DFT results

compound, symmetry, system, functional, result, experimental value
L21 InPd2Tm, -, -, PBE, shear modulus 36 GPa; Young's modulus 97 GPa, -
tetragonal Pt2CoMn, P4/mmm, -, r2SCAN+rVV10, volumetric mass density 15.06 g cm⁻³; formation energy with respect to competing phases 39 meV/atom; atomisation energy per atom 5.60 eV atom⁻¹; density of states at the Fermi level 0.39 per eV per atom, -
cubic AuPtLuTm, F-43m, -, PBE, volume 21.2 A^3/atom, -
rhombohedral Fe2Y3S8, R-3m, -, r2SCAN, volume 24.0 A^3/atom, -
Ni5SiSe2, I4/mmm, -, r2SCAN+rVV10, total magnetic moment per atom 0.00 Bohr magnetons per atom, -
CdBeS2, F-43m, -, r2SCAN, total magnetic moment per atom 0.00 Bohr magnetons per atom, -
hexagonal Co3ZrB2, P6/mmm, -, PBE, volume 10.3 A^3/atom, volume 10.39 Å³/atom (diffraction)
rhombohedral InEu2N, R-3m, -, r2SCAN+U, valence energy difference E(3+) − E(2+) 0.24 eV per ion; relative volume decrease for the 2+ → 3+ valence transition 11.1 %, -
orthorhombic MnKO4, Pnma, -, r2SCAN+U, volume 15.7 A^3/atom, volume 16.20 Å³/atom (diffraction)
cubic LiCsS, P2_13, -, HSE06, calculated direct band gap 4.12 eV, -
tetragonal FeCsSe2, I-42d, -, r2SCAN+rVV10, volume 31.5 A^3/atom, -
Ca2Ir2Si, C2/c, -, r2SCAN, shear modulus 44 GPa; Young's modulus 115 GPa, -
hexagonal PbCuGd, P6_3mc, -, r2SCAN, maximum local magnetic moment 7.12 μ_B; magnetization 0.00 T; modulus of the electron spin polarization P(E_F) 0.0 %; ferromagnetic stabilization energy relative to the lowest competing magnetic order -17 meV per magnetic atom, -
tetragonal CuCsF3, I4/mcm, "double counting: following, kelvin: 600", "PBEsol+DMFT at 600 K, paramagnetic", largest long-lived local moment along one axis in paramagnetic DMFT 0.9 μ_B; largest single-axis instantaneous local moment from dynamical mean-field theory 0.97 μ_B, -
triclinic Rb4MoO6, P1, -, r2SCAN+rVV10, total magnetic moment per atom 0.00 Bohr magnetons per atom, -
CeIrGe, Pnma, -, r2SCAN, formation energy from the elements -0.90 eV atom⁻¹, -